Task: estimate the r2SCAN+D3(BJ) result for tetragonal Al3PSb2 [I-4m2, tetragonal] (remark: doubtful: it includes the strain energy of another functional's geometry).
Answer: E_f -0.32 eV/atom

Task: estimate the GW (G0W0 from PBE) result for rhombohedral MgCN2 [R-3m, rhombohedral] (+2.4% (0001) biaxial strain).
Answer: calculated band-gap energy 6.06 eV

Task: estimate the EAM (force field) result for cubic NiCuWTi [F-43m, cubic] (remark: doubtful: the cell is unstable against strain in DFT).
Answer: longitudinal wave speed cL in a polycrystal 5.066 km s⁻¹, vt (polycrystal) 2.539 km s⁻¹ and θD^el 351.2 K

Q: What does PET-OMAD-S (machine-learned potential) give for TiCu2Al [Fm-3m]?
A: The V/N is 13.2 A^3/atom.
When it is measured, the volume is 13.66 Å³/atom (diffraction).

Task: estimate the GGA-PBEsol result for CsCl-type CsBr [Pm-3m] (at 8 GPa).
Answer: elastic modulus C44 34.79 GPa, Poisson's ratio (Hill) 0.304, longitudinal wave speed cL in a polycrystal 3.743 km s⁻¹, vt (polycrystal) 1.986 km s⁻¹ and θD^el 213.6 K
In the lab, CsBr (CsCl type, Pm-3m) at ambient pressure shows a longitudinal speed of sound of 2.478 km/s (single crystal, 298 K, Hill average of single-crystal constants, ultrasonic pulse) and a transverse speed of sound of 1.413 km/s (single crystal, 286 K, Hill average of single-crystal constants, ultrasonic pulse). In the lab, CsBr (Pm-3m) at ambient pressure shows a C44 of 7.49 GPa and a Debye temperature of 136 K (from elastic constants). In the lab, CsBr (cubic, Pm-3m) at ambient pressure shows a Poisson's ratio of 0.26 (polycrystal, 293 K).

Task: estimate the GGA-PBEsol result for RuO2 [P42/mnm] (on the lattice of RhO2).
Answer: average nearest-neighbour interatomic distance 1.931 Å and mean bond length between the Ru site and its 6 nearest neighbours 1.956 Å

Q: What does GGA-PBEsol give for antifluorite Rb2S [Fm-3m] (-0.8% biaxial strain in the (001) plane)?
A: The compression modulus is 19 GPa.

Q: What does PET-OMAD-S (machine-learned potential) give for tetragonal Au2Sc [I4/mmm, tetragonal]?
A: The elastic modulus C44 is 64.68 GPa and the Poisson's ratio (Hill) is 0.324.

Q: What does GGA-PBEsol give for orthorhombic TiHfN [Pmn2_1, orthorhombic]?
A: The calculated band-gap energy is 0.00 eV.

Q: What does DFT-LDA give for zincblende LiI [F-43m, cubic]?
A: The static dielectric constant ε0 is 4.8.
In experiments on LiI (Fm-3m), the static permittivity is 16.85.

Q: What does r²SCAN give for TiMoCo6 [P-6m2]?
A: The elastic modulus C33 is 521.2 GPa, the elastic modulus C44 is 122.5 GPa, the Poisson's ratio (Hill) is 0.276, the longitudinal wave speed cL in a polycrystal is 6.979 km s⁻¹, the vt (polycrystal) is 3.879 km s⁻¹ and the θD^el is 576.0 K.

Task: estimate the PET-OMAD-S (machine-learned potential) result for LaSnPb2 [P4/mmm].
Answer: vt (polycrystal) 1.084 km s⁻¹ and θD^el 119.4 K

Task: estimate the GGA-PBEsol result for Cs2KLa3S6 [C2/m].
Answer: modulus of rigidity (Hill average) 21.64 GPa, VRH Young's modulus 55.10 GPa, ω_max(Γ) of the simulation cell 243.4 cm⁻¹, ΔH_mix relative to KLaS2 (R-3m) and CsLaS2 (R-3m) 12.80 meV per atom, Poisson's ratio (Hill) 0.273 and longitudinal wave speed cL in a polycrystal 4.099 km s⁻¹

Task: estimate the GGA-PBEsol result for tetragonal NbTiCN [P4/mmm, tetragonal].
Answer: lowest optical phonon frequency at Γ (imaginary shown as negative) 240.3 cm⁻¹

Task: estimate the WC result for cubic CdF2.
Answer: V/N 13.1 A^3/atom
In the lab, it shows a volume of 13.03 Å³/atom (diffraction).

Task: estimate the GGA-PBEsol result for cubic AlB3N4 [P-43m, cubic].
Answer: density 3.439 g cm⁻³, average nearest-neighbour interatomic distance 1.637 Å, a 3.820 Å, mean interatomic distance between boron and its 4 nearest neighbouring atoms 1.617 Å and mean interatomic distance between aluminum and its 4 nearest neighbouring atoms 1.778 Å